Simulation summary

PBEsol run on TiSi2O6 (C222), +0.75% biaxial strain in the (001) plane finished: cell length a = 5.194 Å, cell parameter along the b axis = 9.505 Å, lattice parameter c = 5.771 Å, crystal density = 2.332 g cm⁻³, mean NN distance = 1.645 Å, minimum first-shell distance around Ti = 1.803 Å
r2SCAN run on ScN (Fm-3m, #225), on the lattice of InN finished: Hill-averaged shear modulus G_H = 123.9 GPa, polycrystalline Young's modulus (Hill) = 285.7 GPa, elastic stiffness coefficient c11 = 247.4 GPa, elastic stiffness coefficient c12 = 81.93 GPa, elastic stiffness coefficient c44 = 162.4 GPa
PBE run on HfV2O6 (C222, #21), spins ferromagnetic finished: cell length a = 5.646 Å, cell parameter along the b axis = 10.29 Å, lattice parameter c = 6.414 Å, crystal density = 3.355 g cm⁻³, mean NN distance = 1.800 Å
LDA run on WReS4 (P-6m2, #187), at 2 GPa finished: magnetization M = 0.00 μ_B/atom
PBEsol run on BaZrGe2 (Pmn2_1, #31) finished: electronic density of states near the Fermi level (within about 0.2 eV) = 0.603 states/eV per atom
PBE+D3(BJ) run on ordered SnS0.6Se1.4 (Cm, #8), +1.2% shear strain between [010] and [100] finished: theoretical smallest direct gap = 0.775 eV
PBEsol run on Ba2BiNbO6 (I4/m, #87) finished: theoretical band gap = 2.19 eV [experiment: Ba2BiNbO6 (double perovskite, R-3): band gap = 2.8 eV (film, 300 K, UV-vis-NIR absorption)]
WC run on RuTi2 (Fm-3m, #225) finished: ΔE_f = -0.08 eV per atom
AM05 run on ordered CuIn0.5Al1.5 (Fmm2, #42), +1.5% shear strain between [001] and [010] finished: electronic density of states near the Fermi level (within about 0.2 eV) = 0.339 states/eV per atom, strain energy E_s = 0.469 meV atom⁻¹, shear stress component = 0.677 GPa
revPBE run on ordered Ge0.25Si0.75 (P3m1, #156), at 2 GPa (remark: without LO-TO splitting) finished: highest phonon wavenumber at q = 0 (without LO–TO splitting) = 489 cm^-1 [experiment: Ge0.25Si0.75 (diamond-type random alloy, Fd-3m): highest zone-centre phonon = 502 cm⁻¹ (film, 300 K, Raman scattering)]
AM05 run on Na2GeO3 (Cmc2_1, #36), at 10 GPa finished: theoretical band gap = 3.61 eV
MACE-MPA-0 (machine-learned potential) run on ZnSnSeTe (P-6m2) (remark: doubtful: it includes the strain energy of another functional's geometry) finished: ΔE_f = -0.25 eV per atom